{"formula": "W-Mo-Al compound WMoAl10", "sg": "P312, #149", "case": "-2% biaxial strain in the (0001) plane", "xc": "PET-OMAD-S (machine-learned potential)", "V/N [Å^3/atom]": 15}
{"formula": "WReS4 (tungsten rhenium sulfide)", "sg": "Pm, #6", "xc": "PBE+D3(BJ)", "V/N [Å^3/atom]": 18}
{"formula": "GaAlN2 (gallium aluminum nitride)", "sg": "R-3m, #166", "case": "+1% biaxial strain in the (0001) plane", "xc": "PET-MAD-S 1.6 (machine-learned potential)", "V/N [Å^3/atom]": 9}
{"formula": "In2GeSiO7", "sg": "Cm, #8", "case": "+2.4% biaxial strain in the (001) plane", "xc": "MACE-MPA-0 (machine-learned potential)", "V/N [Å^3/atom]": 13}
{"formula": "Mg2ZnO3 (magnesium zinc oxide)", "sg": "Pmmm, #47", "case": "at 3 GPa", "xc": "GGA-PBEsol", "V/N [Å^3/atom]": 9}
{"formula": "AuIn2Sb2", "sg": "P-1", "case": "+0.75% biaxial strain in the (001) plane", "xc": "GGA-PBEsol", "V/N [Å^3/atom]": 25}
{"formula": "GeSb2Te4", "sg": "R-3m, #166", "case": "+0.5% biaxial strain in the (10-10) plane", "xc": "GGA-PBEsol", "V/N [Å^3/atom]": 29}
{"formula": "GeSe2", "sg": "Ibam, #72", "xc": "PBE+D3(BJ)", "V/N [Å^3/atom]": 28}
{"formula": "Cu2NF", "sg": "P-4m2", "case": "at 10 GPa", "xc": "GGA-PBEsol", "V/N [Å^3/atom]": 11}
{"formula": "InGa3AlAs5", "sg": "Imm2", "case": "Imm2 order with 20% unlike pairs", "xc": "MACE-MPA-0 (machine-learned potential)", "V/N [Å^3/atom]": 25}
{"formula": "cubic ZrBaO3", "sg": "Pm-3m, #221", "case": "started as R3m", "xc": "GGA-PBE", "V/N [Å^3/atom]": 15, "observed": "volume = 14.73 Å³/atom (diffraction)"}
{"formula": "TmNi2Ga2Al", "sg": "P6/mmm", "xc": "GGA-PBE", "V/N [Å^3/atom]": 16}
{"formula": "BaMnSb2 (barium manganese antimonide)", "sg": "I4/mmm, #139", "xc": "GGA-PBE", "remark": "not the ground state", "V/N [Å^3/atom]": 31, "observed": "volume = 31.22 Å³/atom (diffraction)"}
{"formula": "BaSrRu2O6", "sg": "Imm2", "case": "at 20 GPa", "xc": "MACE-MPA-0 (machine-learned potential)", "V/N [Å^3/atom]": 12}
{"formula": "ZrPtSi", "sg": "Pnma", "case": "-3% biaxial strain in the (001) plane", "xc": "GGA-PBEsol", "V/N [Å^3/atom]": 15, "observed": "unstrained ZrPtSi (Pnma): volume = 16.17 Å³/atom (295 K, diffraction)"}
{"formula": "Bi2MnNiO6 (bismuth manganese nickel oxide)", "sg": "P2_1/c, #14", "xc": "PBE+U", "V/N [Å^3/atom]": 12}